rock-salt CHf [Fm-3m] by LAK (remark: without LO-TO splitting) => highest zone-center phonon frequency 409 cm-1
trigonal Al6As2PSb3 [P3m1], +1.5% biaxial strain parallel to (0001) by PBEsol => hole mass (harmonic mean over directions) 0.241 m_e, energy relative to the unstrained cell 4.566 meV/atom, mean in-plane stress, positive in tension 1.896 GPa
cubic BaSrZr2O6 (barium strontium zirconium oxide) [Fm-3m] by PET-OMAD-S (machine-learned potential) => volume 14.4 Å³/atom
trigonal Ca2HN [P-3m1] by SevenNet-0+D3(BJ) (machine-learned potential) => elastic constant C44 19.71 GPa
rhombohedral Ti2Zr2MoC5 (titanium zirconium molybdenum carbide) [R3m], +3% biaxial strain parallel to (0001) by PBEsol => volume 11.5 Å³/atom
tetragonal InMnVO6 (indium manganese vanadium oxide) [P42nm] by PBE+U => lattice constant a 4.664 Å, lattice constant c 9.092 Å
pyrochlore La2O7Ti2, +3% biaxial strain parallel to (110) by PET-MAD-S 1.6+D3(BJ) (machine-learned potential) => energy relative to the unstrained cell 23.17 meV/atom, mean in-plane stress, positive in tension 9.206 GPa
tetragonal ordered Ge0.2Si0.8C [I-4], -2% uniaxial deformation along [110] by GFN1-xTB (tight binding) => mean electron effective mass 0.42 m_e
trigonal CSi3 [P3m1] by PBEsol => volume 14.6 Å³/atom
cubic Nb [Fm-3m] by GFN1-xTB (tight binding) => volume 19.1 Å³/atom; vs experiment: Nb (Im-3m): volume 18.07 Å³/atom (diffraction)
bcc Ti by revTPSS => density of states at the Fermi level 2.064 states/eV per atom, mean Fermi velocity 3.121 10⁵ m/s
monoclinic CuFeV2O7 (copper iron vanadium oxide) [C2], +1.6% biaxial strain parallel to (010) by PBEsol => volume 11.8 Å³/atom
h-MgO by PBE (remark: without LO-TO splitting) => highest zone-center phonon frequency 529 cm-1; vs experiment: MgO (rocksalt, Fm-3m): highest zone-centre phonon 396.5 cm⁻¹ (single crystal, 295 K, infrared reflectance)
orthorhombic CaPbZr2O6 (calcium lead zirconium oxide) [Pmm2] by SevenNet-l3i5 (machine-learned potential) => formation energy -2.78 eV/atom
orthorhombic ZrNbTi2Si4 (zirconium niobium titanium silicide) [Pmmm] by PET-OMat-S (machine-learned potential) => formation energy -0.47 eV/atom
Be4Se3S [P-43m], -3% biaxial strain in the (111) plane by LDA => volume 14.9 Å³/atom